How well do first-principles methods describe GdTiO3 (Pnma)?

Curie temperature. Experiment gives 36 K (perovskite), 33 K (GdFeO3 type), 34 K and 32 K (on a bulk sample). Calculations give 172 K with DFT (r2SCAN).

Net moment. Experiment gives 1.16 μB (saturation moment per atom, at high field, magnetization). Calculations give 1.2 μB/atom with hybrid DFT (HSE06), 1.2 μB/atom with DFT-PBE, 1.2 μB/atom with DFT (r2SCAN), 1.404 μB/atom with PBEsol+U+SOC, 1.2 μB/atom with r2SCAN+U, 1.2 μB/atom with r2SCAN+rVV10 and 1.2 μB/atom with PBE+U.